Calculated properties

Within HSE06@PBE, Cd₃TeS₂ (space group Cmc2₁) (+3.6% uniaxial strain along [100], other dimensions held) is found to have a calculated band gap of 1.62 eV.

SnGe10Si (space group Pm) was studied in GFN1-xTB (tight binding), where its calculated band gap equals 0.00 eV.

When unstrained BiNiO3 (triclinic distorted perovskite, P-1) is measured, the band gap is 1.1 eV (powder, soft X-ray emission and absorption). BiNiO₃ (space group R3c) (+0.5% biaxial strain in the (0001) plane) was studied in DFT (PBEsol), where its calculated band gap equals 0.00 eV.

Within LAK, TlGaBi₂ (space group P4/mmm) (+1.6% uniaxial strain along [100]) is found to have a calculated band gap of 0.00 eV.

Within WC, In₂GaP₂Sb (space group P3m1) is found to have a calculated band gap of 0.00 eV.

Within PBE0@PBE, CdZn2Se3 (space group P3m1) (+1.5% uniaxial strain along [11-20]) is found to have a calculated band gap of 2.38 eV.

MgHgCl₄ (space group P-4m2) (at 4 GPa) was studied in GW (G0W0@PBE), where its calculated band gap equals 3.65 eV.

InAlPSb (space group R3m) (on the lattice of InGaPSb) was studied in r2SCAN0, where its calculated band gap equals 1.52 eV.

Within GW (G0W0@PBE), Al₂AsP (space group R3m) is found to have a calculated band gap of 2.05 eV.

Within DFT-LDA, ZrTa2 (space group I4/mmm) (+1.5% uniaxial strain along [001]) is found to have a calculated band gap of 0.00 eV.

Within PBE0, MnCl₂ (space group P4₂/nmc) (remark: not the ground state) is found to have a calculated band gap of 5.44 eV.

Mg₂SnGeO₆ (space group R3) was studied in DFT (PBE), where its calculated band gap equals 2.33 eV.

Within DFT (PBE), VMn₂AlO₆ (space group R3) (remark: not the ground state) is found to have a calculated band gap of 0.00 eV.

Within PBE0, InAlSb₂ (space group P-4m2) (+0.8% uniaxial strain along [001]) is found to have a calculated band gap of 1.92 eV.

Within DFT (PBEsol), PbSiGe₂ (space group P3m1) (-2.4% uniaxial strain along [1-100], other dimensions held) is found to have a calculated band gap of 0.00 eV.

KLaZr₂O₆ (space group Pmma) (+1.5% biaxial strain in the (001) plane) was studied in HSE06@PBE, where its calculated band gap equals 5.20 eV.